Calculated properties

Q: What does DFT-PBE give for Cs2MnS2 in Ibam?
A: The maximum local spin moment is 4.118 Bohr magnetons.

Q: What does DFT (LDA) give for Ga replacing Zn (GaZn) in zinc monoselenide (ZnSe) (1 in 16)?
A: The maximum local spin moment is 0.279 Bohr magnetons.

Q: What does revTPSS give for Ga replacing Pt (GaPt) in orthorhombic PtNa2O3 in Fddd, #70 (1 in 4)?
A: The maximum local spin moment is 0.215 Bohr magnetons.

Task: estimate the SCAN result for monoclinic VZnF5 in C2/c, #15.
Answer: maximum local spin moment 1.831 Bohr magnetons

Task: estimate the DFT (r2SCAN) result for a neutral Si vacancy (VSi) in β-cristobalite silicon(IV) oxide in I-42d, #122 (24-atom cell) (remark: doubtful).
Answer: maximum local spin moment 0.741 Bohr magnetons

Task: estimate the rev-vdW-DF2 result for CrOBr in Pmmn.
Answer: maximum local spin moment 2.840 Bohr magnetons

Q: What does DFT (LDA) give for vanadium replacing Ti in tetragonal lead zirconate titanate 50/50 (Pb2ZrTiO6) in P4mm, #99 (1 in 4) (remark: doubtful)?
A: The maximum local spin moment is 0.793 Bohr magnetons.

Q: What does DFT-PBE give for a 2D form of SnVTi2S4Se4?
A: The maximum local spin moment is 1.057 Bohr magnetons.

Task: estimate the DFT (r2SCAN) result for Sb replacing Se (SbSe) in monoclinic MnSe2O6 in P21/c, #14 (25% Sb).
Answer: maximum local spin moment 2.784 Bohr magnetons

Task: estimate the DFT (r2SCAN) result for double perovskite MoNiBa2O6.
Answer: maximum local spin moment 1.670 Bohr magnetons
Measurements on it find an ordered moment of 2.04 μB (for Ni, neutron powder diffraction).

Task: estimate the DFT-PBE result for a 2D form of GeCrTe3.
Answer: maximum local spin moment 3.068 Bohr magnetons

Q: What does RPBE+U give for orthorhombic LuGdO3 in Pnma, #62?
A: The maximum local spin moment is 6.837 Bohr magnetons.

Q: What does AM05 give for cubic ReCrO4 in P-43m, #215?
A: The maximum local spin moment is 3.668 Bohr magnetons.
As measured, ReCrO4 (C2/m) has an ordered moment of 1.91 μB (for Cr, 2 K, neutron powder diffraction).

Q: What does DFT (r2SCAN) give for Cl substituting for O in tetragonal scheelite BiVO4 in I41/a (3.12% Cl) (remark: doubtful: differences from other cells or methods may come from unequal k-meshes, smearings or other settings)?
A: The maximum local spin moment is 0.688 Bohr magnetons.

Q: What does DFT (LDA) give for a (100)-oriented surface of orthorhombic manganese(II) selenite (MnSeO3) in Pnma, #62 (12.0 Å film) (remark: not the ground state)?
A: The maximum local spin moment is 4.802 Bohr magnetons.

Task: estimate the PBE+U result for cubic BaSrSbVO6 in F-43m, #216.
Answer: maximum local spin moment 1.937 Bohr magnetons